Computed values

monoclinic CdCu2SSe3Si (Cm, No. 8) by phonons at Γ and the response to a field (r2SCAN) -> relative permittivity ε_r (static, AMSET input) 10.7, polar phonon effective energy ħω_eff 23 meV
KInTe2 (I4/mcm) by r2SCAN+rVV10 -> shear modulus G 14 GPa, E-modulus 35 GPa
AlB2-type TaB2 (P6/mmm), compare: mixture by PBEsol -> V_PBEsol 9.03 Å³ per atom, energy of formation ΔE_f (GGA-PBEsol) -0.716 eV atom⁻¹; vs measured: volume 8.98 Å³/atom (diffraction), formation enthalpy -50.2 kcal/mol, or -0.726 eV/atom
Mn2Pd3 (I4/mmm) by r2SCAN+DMFT at 600 K with a fixed double counting, paramagnetic, with an assumed rate for phonons -> thermoelectric power calculated within DMFT at 600 K 34.1 μV K⁻¹
orthorhombic Al5Co6Mn (Cmmm, No. 65) by r2SCAN -> ρ_calc 6.58 g/cm^3, decomposition energy (negative if stable) 16 meV per atom, crystal binding energy relative to isolated atoms 4.59 eV atom⁻¹, electronic density of states at the Fermi level N(E_F) 0.37 per eV per atom
triclinic CeHf3O8 (P1, No. 1) by r2SCAN, quasi-harmonic to first order -> mean linear thermal expansion coefficient at 300 K from r2SCAN 7.5 10⁻⁶/K, r2SCAN average linear TEC in the range 300–1000 K 8.7 10⁻⁶/K, r2SCAN Grüneisen parameter γ at 300 K 1.67, (∂P/∂T)_V at 300 K (r2SCAN) 4.55 MPa/K, coefficient of thermal expansion α_a in the a direction at 300 K calculated with r2SCAN 6.3 10⁻⁶/K, linear thermal expansion coefficient along the b axis at 300 K (r2SCAN) 7.3 10⁻⁶/K
orthorhombic Ba2Bi3 (Immm, No. 71) by r2SCAN -> second-largest principal plasma energy ħω_p as a fraction of the largest 0.50, flat-surface absorptance averaged over the solar spectrum 52 %, visible light transmittance of a film 200 nm thick 0.00 %, localized surface plasmon resonance quality factor −ε_1/ε_2 at 555 nm 0.00, 555 nm reflectivity 51 %, reflectivity difference ΔR between polarisations at λ = 555 nm 29 points
chalcopyrite magnesium germanium arsenide by Boltzmann equation in r2SCAN+rVV10 -> relative coherence contribution to the lattice thermal conductivity at 300 K (BTE, r2SCAN) 1.00 %, ratio of the largest to the smallest principal lattice thermal conductivity at 300 K in r2SCAN with van der Waals interactions 1.12, lattice thermal conductivity along the least conductive direction at 300 K (dispersion-corrected r2SCAN) 14.29 W/m-K, mean phonon Γ/ω (r2SCAN+vdW, 300 K) 0.6 %, mean κ_lat at T = 300 K obtained by solving the phonon Boltzmann equation with r2SCAN force constants 14.85 W/m-K
trigonal F6Ni2Ra (P-31m, No. 162) by r2SCAN+U -> shear modulus G 22 GPa, E-modulus 60 GPa
cubic magnesium silicide (Fm-3m, No. 225) by HSEsol -> theoretical energy band gap 0.50 eV; vs measured: band gap 0.77 eV (antifluorite, 0 K)
tetragonal CdHg2Se2Te (I-4m2, No. 119) by r2SCAN+rVV10 -> ρ_calc 7.22 g/cm^3, decomposition energy (negative if stable) 21 meV per atom, crystal binding energy relative to isolated atoms 2.15 eV atom⁻¹
trigonal Hf2N4Ti3 (P-3m1, No. 164) by r2SCAN -> cell volume per atom 11.5 Å³ per atom
MgS (F-43m) by r2SCAN, without spin-orbit coupling, over all directions -> electron effective mass 0.28 m₀
monoclinic FHfN (P21/c, No. 14) by HSE06 -> theoretical energy band gap 3.67 eV
tetragonal Ga2S2Te (I41md, No. 109) by r2SCAN -> shear modulus G 22 GPa, E-modulus 54 GPa
RaTa8O14 (Pbam) by r2SCAN -> r2SCAN Boltzmann-transport lattice thermal conductivity κ_l along the best-conducting direction at 300 K 10.87 W/m-K
Sr3Ta2O8 (R-3m) by MPB, on r2SCAN with the gap of HSE06 -> short-wavelength limit of anomalous group-velocity dispersion in a waveguide 593 nm
Heusler AlPd2Sc by r2SCAN -> ρ(300 K) for 8 nm × 8 nm wire (r2SCAN, SOC-corrected where applicable) 26.2 micro-ohm cm, Drude relaxation time at 300 K (r2SCAN, with any spin-orbit correction) 7.1 fs, phonon-limited resistivity at 77 K from the Ziman formula (r2SCAN, including any spin-orbit correction) 4.13 micro-ohm cm, Drude plasma frequency calculated with r2SCAN 5.94 eV, temperature coefficient of the phonon-limited resistivity at 300 K (r2SCAN, with any spin-orbit correction) 0.345 % per K, ratio of worst-direction to best-direction resistivity in r2SCAN, after any SOC correction 1.00
hexagonal Co2Ni15Sc2 (P63/mmc, No. 194) by r2SCAN -> minimum optical vibrational frequency 86 cm-1, highest zone-centre vibrational wavenumber excluding the longitudinal-optical (LO) shift 383 cm-1, vibrational frequency of scandium moving in phase with its own copies 162.8 cm-1
orthorhombic GeIrTi (Pnma, No. 62) by anisotropic Eliashberg theory in PBEsol -> anisotropic Eliashberg T_c 6.0 K; vs measured: superconducting temperature 2.24 K (roughly, by resistivity, susceptibility and heat capacity, on a polycrystal)
Sn5SbTe4 (I4/m) by r2SCAN+rVV10 -> plasma frequency ω_p along a 3.64 eV, plasma frequency along the b axis 3.64 eV, plasma frequency along the c axis 4.39 eV, ω_p (maximum over directions) 4.39 eV
monoclinic AsGe2Hg2P3 (10-1) surface (C2, No. 5) by r2SCAN -> surface energy σ 0.59 J/m^2
ScRh4In3 (I4/mmm) by r2SCAN+rVV10, from the Fermi surface -> average plasma frequency 3.96 eV
rhombohedral ordered Ba0.2Sr0.8 (R-3m, No. 166) by r2SCAN -> net spin moment 0.28 μB per atom
tetragonal Ga8RuU2 (P4/mmm, No. 123) by r2SCAN, for the best-conducting or the mean polarisation (remark: above a zero of ε1 at 0.78 eV that is too damped to count) -> lowest plasmon energy for the most conductive or the average polarisation 14.79 eV
cubic NbPdTi2 (Fm-3m, No. 225) by r2SCAN+rVV10 -> ρ_calc 7.73 g/cm^3, decomposition energy (negative if stable) 88 meV per atom, crystal binding energy relative to isolated atoms 5.51 eV atom⁻¹, electronic density of states at the Fermi level N(E_F) 1.06 per eV per atom
monoclinic PbTe3 (P21/m, No. 11) by r2SCAN+rVV10 -> theoretical energy band gap 0.37 eV
tetragonal CuIn3Sb2Te2 (P-4m2, No. 115) by r2SCAN with independent particles and HSE06's gap, where absorption reaches 1 per μm -> photon energy at which the absorption coefficient reaches 1 μm⁻¹ 0.76 eV
monoclinic ordered Ga0.75Al0.25N (Pm, No. 6) by r2SCAN+rVV10 -> bulk elastic modulus 204 GPa
K2NiF4-type dicalcium silicate by HSE06 -> BTE-calculated a-axis lattice thermal conductivity κ_L at T = 300 K at the HSE06 level 16.85 W/m-K, HSE06-BTE κ_l ∥ b at 300 K 16.85 W/m-K, lattice thermal conductivity along the c axis at 300 K (BTE, HSE06) 12.28 W/m-K, phonon mean-free-path at a normalised accumulated thermal conductivity of 0.5 at 300 K (Peierls–Boltzmann equation, HSE06) 32.6 nm, average isotopically pure lattice thermal conductivity at 300 K (BTE, HSE06) 15.52 W/m-K, τ_4ph⁻¹/τ_tot⁻¹ for heat-carrying phonons at T = 300 K (HSE06, Boltzmann equation) 7.8 %
chalcopyrite MgP2Sn, temperature: 300 by Boltzmann equation in PBEsol -> mean κ_L at 300 K (BTE, PBEsol) 14.60 W/m-K, lowest directional κ_L at 300 K from the PBEsol phonon Boltzmann transport equation 14.05 W/m-K, lattice thermal conductivity anisotropy κ_max/κ_min at 300 K (PBEsol, BTE) 1.12, PBEsol-BTE average phonon linewidth normalized by frequency at 300 K 0.93 %, fraction of lattice thermal conductivity due to wave-like tunneling at 300 K from the Boltzmann transport equation with PBEsol 0.91 %
chalcopyrite MgSiP2 (I-42d) by r2SCANh -> static k value 9.6